Computed values

formula	symmetry	case	functional	remark	result	experimental value
ordered InP0.4As0.6	Imm2	neutral interstitial O atom (O(i)), simulation box of 30 atoms	r²SCAN+rVV10	-	calculated widest DOS gap near the Fermi level E_F 0.220 eV; calculated energy gap between occupied and unoccupied states 0.220 eV	InP0.4As0.6 (alloy, F-43m): band gap = 0.79 eV (film, 77 K, photoluminescence)
SSeSn	Imma	-	HSE06@PBE	-	calculated widest DOS gap near the Fermi level E_F 1.115 eV; calculated energy gap between occupied and unoccupied states 1.115 eV	SSeSn (alloy, P-3m1): band gap = 1.59 eV (nanostructure, diffuse reflectance)
ordered Sc0.5In0.5N	P2/m	S-on-N substitution (S(N)) (site 4 of 4), substituted fraction x = 1/12	rVV10	-	calculated widest DOS gap near the Fermi level E_F 1.355 eV; calculated energy gap between occupied and unoccupied states 0.000 eV	-
antifluorite Na2S	-	-	HSE06 hybrid DFT	-	calculated widest DOS gap near the Fermi level E_F 3.551 eV; calculated energy gap between occupied and unoccupied states 3.551 eV	-
C2CaMgN4	C2/m	-	DFT (PBEsol)	-	calculated widest DOS gap near the Fermi level E_F 3.503 eV; calculated energy gap between occupied and unoccupied states 3.503 eV	-
O2Zr	P4_2/nmc	neutral Zr vacancy (V(Zr)), simulation box of 48 atoms	DFT (PBEsol)	-	calculated widest DOS gap near the Fermi level E_F 3.414 eV; calculated energy gap between occupied and unoccupied states 0.115 eV	undoped O2Zr (tetragonal, P42/nmc): band gap = 5.8 eV
tetragonal SiS2	I-42d	-	TPSS	-	calculated widest DOS gap near the Fermi level E_F 3.329 eV; calculated energy gap between occupied and unoccupied states 3.329 eV	-
O2Th	Pnma	neutral interstitial Li atom (Li(i)), simulation box of 24 atoms	DFT (PBEsol)	-	calculated widest DOS gap near the Fermi level E_F 3.155 eV; calculated energy gap between occupied and unoccupied states 0.000 eV	undoped O2Th (fluorite, Fm-3m): band gap = 6.0 eV
In2Ga2SSe3	P3m1	Cd substituting for Ga (site 2 of 2), 1 in 8	HSE06 hybrid DFT	-	calculated widest DOS gap near the Fermi level E_F 0.906 eV; calculated energy gap between occupied and unoccupied states 0.000 eV	-
Al5As2PSb2	Cm	neutral Al vacancy (V(Al)) (next to 1 As, 1 P and 2 Sb), simulation box of 30 atoms	DFT (PBEsol)	-	calculated widest DOS gap near the Fermi level E_F 0.458 eV; calculated energy gap between occupied and unoccupied states 0.000 eV	-
ordered Al0.75Ga0.25N	Pm-3m	neutral interstitial H atom (H(i)), simulation box of 32 atoms	DFT-LDA	-	calculated widest DOS gap near the Fermi level E_F 1.495 eV; calculated energy gap between occupied and unoccupied states 0.000 eV	Al0.75Ga0.25N (alloy, wurtzite, P63mc): band gap = 5.25 eV (film, 300 K, deep-UV photoluminescence)
Cd2SeTe	P3m1	neutral Te vacancy, 36-atom cell	HSE06@PBE	-	calculated widest DOS gap near the Fermi level E_F 1.331 eV; calculated energy gap between occupied and unoccupied states 1.331 eV	-
AlLiSe2	R-3m	-	DFT-LDA	-	calculated widest DOS gap near the Fermi level E_F 1.509 eV; calculated energy gap between occupied and unoccupied states 1.509 eV	AlLiSe2 (Pna21): band gap = 3.6 eV (powder, optical band gap)
ordered W0.5Mo0.5Se2	-	P-on-Se substitution (P(Se)) (next to 2 Mo and 1 W) in a sheet, substituted fraction x = 1/24	WC	-	calculated widest DOS gap near the Fermi level E_F 1.592 eV; calculated energy gap between occupied and unoccupied states 0.000 eV	-
Hf3ZrO8	I-42m	neutral O vacancy (next to 2 Hf), 24-atom cell	DFT (PBE)	-	calculated widest DOS gap near the Fermi level E_F 2.542 eV; calculated energy gap between occupied and unoccupied states 1.137 eV	-
Ge2Si	P3m1	-	GFN1-xTB (tight binding)	-	calculated widest DOS gap near the Fermi level E_F 0.256 eV; calculated energy gap between occupied and unoccupied states 0.256 eV	-
hexagonal GeSb4Te7	P-3m1	-	HSE06 hybrid DFT	-	calculated widest DOS gap near the Fermi level E_F 0.500 eV; calculated energy gap between occupied and unoccupied states 0.500 eV	GeSb4Te7 (amorphous): optical gap = 0.5 eV (film, optical transmission)
GeN8Si2Sn3	Imm2	Sb-on-Sn substitution (Sb(Sn)) (6-fold site), substituted fraction x = 1/6	DFT (PBEsol)	-	calculated widest DOS gap near the Fermi level E_F 0.538 eV; calculated energy gap between occupied and unoccupied states 0.000 eV	-
ordered Cd0.5Zn0.5Te	R3m	neutral Te vacancy (V(Te)) (next to 3 Cd and 1 Zn), simulation box of 28 atoms	DFT-LDA	-	calculated widest DOS gap near the Fermi level E_F 1.139 eV; calculated energy gap between occupied and unoccupied states 1.139 eV	-
diamond cubic Si	Fd-3m	Ga at a substitutional site (Ga(Si)), substituted fraction x = 1/32	DFT-LDA	-	calculated widest DOS gap near the Fermi level E_F 0.502 eV; calculated energy gap between occupied and unoccupied states 0.000 eV	undoped Si (diamond structure, Fd-3m): band gap = 1.1 eV (0 K)
GeSi2N4	P21/m	-	HSE03	-	calculated widest DOS gap near the Fermi level E_F 4.794 eV; calculated energy gap between occupied and unoccupied states 4.794 eV	-
CdGe2O6Zn	R3	neutral Cd self-interstitial (Cd(i)), simulation box of 40 atoms	SCAN	-	calculated widest DOS gap near the Fermi level E_F 1.670 eV; calculated energy gap between occupied and unoccupied states 0.756 eV	-
AgAuF4	Fmmm	K-on-Ag substitution (K(Ag)), substituted fraction x = 1/4	HSE06@PBE	doubtful	calculated widest DOS gap near the Fermi level E_F 3.210 eV	-
Cl2CoH4O2	C2/m	-	WC	doubtful	calculated widest DOS gap near the Fermi level E_F 1.021 eV	-
AlGa2P3	Imm2	neutral Ga self-interstitial (Ga(i)), simulation box of 30 atoms	DFT (PBE)	-	calculated widest DOS gap near the Fermi level E_F 1.103 eV; calculated energy gap between occupied and unoccupied states 0.000 eV	-
3C-SiC	F-43m	neutral Si vacancy, 54-atom cell	PBE+D3(BJ)	-	calculated widest DOS gap near the Fermi level E_F 0.529 eV; calculated energy gap between occupied and unoccupied states 0.000 eV	undoped SiC (3C, F-43m): band gap = 2.2 eV (298 K)
Cd3HgS3Se	P3m1	neutral Cd self-interstitial (Cd(i)), simulation box of 32 atoms	HSE06 hybrid DFT	-	calculated widest DOS gap near the Fermi level E_F 0.670 eV; calculated energy gap between occupied and unoccupied states 0.670 eV	-
Al3NO3	R-3m	-	HSE06 hybrid DFT	-	calculated widest DOS gap near the Fermi level E_F 5.775 eV; calculated energy gap between occupied and unoccupied states 5.775 eV	-
CdMg3S3Te	P3m1	neutral Te vacancy, 32-atom cell	HSE06@PBE	-	calculated widest DOS gap near the Fermi level E_F 1.288 eV; calculated energy gap between occupied and unoccupied states 1.288 eV	-
AlGa2N3	Cm	C-on-N substitution (C(N)) (site 4 of 6), 5.56% C doping	DFT-LDA	doubtful: the moment doesn't fit the electron count, so bands are partly filled on this k-mesh	calculated widest DOS gap near the Fermi level E_F 2.007 eV; calculated energy gap between occupied and unoccupied states 0.000 eV	AlGa2N3 (alloy, P63mc): band gap = 4.09 eV (film, photoluminescence peak)
Cs2NaYF6	Fm-3m	S substituting for F, 8.33% S	HSE06@PBE	-	calculated widest DOS gap near the Fermi level E_F 3.543 eV; calculated energy gap between occupied and unoccupied states 1.871 eV; net spin magnetisation per cell 1 μ_B; largest single-site spin moment (m_max) 0.449 μ_B	-
Li2NbO6Ta	R3	neutral Li-on-Nb antisite (Li(Nb)), simulation box of 40 atoms	DFT (PBEsol)	-	calculated widest DOS gap near the Fermi level E_F 3.308 eV; calculated energy gap between occupied and unoccupied states 0.000 eV	-